Calculated properties

Formula & Space group & Theory & Remark & Result & expt. \\
\hline
LiTaO3 & R-3c & LDA & - & volume 10.2 Å³/atom & LiTaO3 (R3c): volume = 10.56 Å³/atom (diffraction) \\
orthorhombic Al$_{2}$GaAs$_{3}$ & Imm2, no. 44 & MS2 & doubtful: it includes the strain energy of another functional's geometry & formation energy -0.51 eV/atom & - \\